First-principles data

We ran PBEsol on gallium niobate (GaNbO4) in I-4, #82 and found that its polycrystalline transverse sound velocity is 2.573 km s⁻¹ and its Debye temperature from elastic constants is 295.0 K.

We ran HSE06 on HgZn3OTe3 in R3m, #160 and found that its formation energy is -0.4 eV atom⁻¹.

When Au2Cd3 in R-3m is calculated with PBEsol, the lowest zone-center optical phonon frequency (negative if imaginary) is 28.34 cm^-1.

When CdHg3Zn4Te8 in P3m1, #156 is calculated with PET-OMat-S+D3(BJ) (machine-learned potential), the G_VRH is 15.61 GPa, the E_VRH is 41.80 GPa, the C11 is 63.43 GPa, the C12 is 35.02 GPa, the C13 is 28.72 GPa and the C33 is 77.98 GPa.

When Cu2Al3 in P-3m1, #164 (shear strain of +2.4% between the [11-20] and [0001] directions) is calculated with r2SCAN, the lowest zone-center optical phonon frequency (negative if imaginary) is 129.6 cm^-1.

When Hf3VCN3 in I4mm, #107 is calculated with PBEsol (remark: not the ground state), the polycrystalline transverse sound velocity is 3.835 km s⁻¹ and the Debye temperature from elastic constants is 567.2 K.

When GaAlPSb in P-4m2 is calculated with PBEsol, the polycrystalline transverse sound velocity is 2.956 km s⁻¹ and the Debye temperature from elastic constants is 337.8 K.

We ran PET-OMat-S (machine-learned potential) on cubic cadmium selenide in F-43m, #216 and found that its average volume per atom is 30 A^3/atom. In the lab, CdSe (P63mc) shows a volume of 28.05 Å³/atom (diffraction).

When RbSrMg4 in F-43m, #216 is calculated with HSE06 (remark: doubtful: it includes the strain energy of another functional's geometry), the formation energy is 0.1 eV atom⁻¹.

We ran r2SCAN on Zr6CN5 in R32, #155 (lattice parameters set to Nb6CN5 values) and found that its basal-plane resistivity due to electron-phonon scattering at 300 K is 65.08 μΩ·cm, its phonon-limited electrical resistivity ρc at 300 K is 36.17 μΩ·cm, its λ is 0.979 and its mean free path le of conduction electrons at 300 K is 2.262 nm.

When beta-hafnium molybdate in C2/c, #15 (+3% uniaxial deformation along [100], cell otherwise fixed) is calculated with PBEsol (remark: without LO-TO splitting), the top zone-centre optical mode is 998 cm^-1.

We ran r²SCAN-L on HfWPt4 in Pmmm and found that its average volume per atom is 16 A^3/atom.

We ran r2SCAN on Ta2WC2Si in I4mm and found that its density is 12.32 g/cc, its average nearest-neighbour interatomic distance is 2.218 Å, its unit-cell parameter a is 3.050 Å, its length of lattice vector c is 17.32 Å and its mean bond length between the W site and its 5 nearest neighbours is 2.178 Å.

We ran PBE0@PBE on KLaO2 in R-3m, #166 (at 2.5 GPa) and found that its computed direct band gap is 6.114 eV.

We ran B3LYP+SOC on Rb2CdF2Br2 in I4/mmm, #139 and found that its computed direct band gap is 4.567 eV, its G_VRH is 9.33 GPa, its E_VRH is 23.53 GPa, its C11 is 40.82 GPa, its C12 is 23.67 GPa and its C13 is 5.45 GPa.

We ran r2SCAN on MgBeGe2As4 in I-4, #82 (remark: without LO-TO splitting) and found that its top zone-centre optical mode is 476 cm^-1.